How well do first-principles methods describe TiSe (Pnma)?

Volume: calculated: PET-MAD-S 1.6 (machine-learned potential) 17.51 Å³/atom; MACE-MPA-0 (machine-learned potential) 17.63 Å³/atom; r²SCAN 17.55 Å³/atom; SevenNet-0 (machine-learned potential) 17.6 Å³/atom; GAM 17.8 Å³/atom; SevenNet-l3i5 (machine-learned potential) 17.7 Å³/atom; LDA 16.49 Å³/atom; GGA-PBEsol 16.85 Å³/atom; PET-OMAD-S (machine-learned potential) 16.83 Å³/atom; r2SCAN+D3(BJ)-ATM+SOC 17.26 Å³/atom; optB86b-vdW 17.31 Å³/atom; HSE 17.19 Å³/atom; GGA-PBE 17.61 Å³/atom; r2SCAN+rVV10 17.38 Å³/atom | experiment: 17.56 Å³/atom (diffraction)